Calculations on Hf4Pt3NiGe4 (space group R3m) with r2SCAN yield an electron effective mass m* of 1.12 m0.
Calculations on cubic AlP (under uniaxial strain of +0.8% in the [110] direction) with GFN1-xTB (tight binding) yield an E(ε) − E(0) of 0.422 meV/atom and a stress along the uniaxial loading direction (positive for tension) of 0.760 GPa.
With PBE+D4, we obtain for wurtzite InAs (space group P6_3mc) a theoretical band gap of 0.00 eV. When InAs (wurtzite, P63mc) is measured, the band gap is 0.44 eV (nanostructure, 300 K, polarized photocurrent spectroscopy).
Calculations on MnSbSe2I (space group C2/m) (no spin) with PBEsol yield an energy referenced to the solution from a ferromagnetic initial guess of 941.7 meV per Mn atom.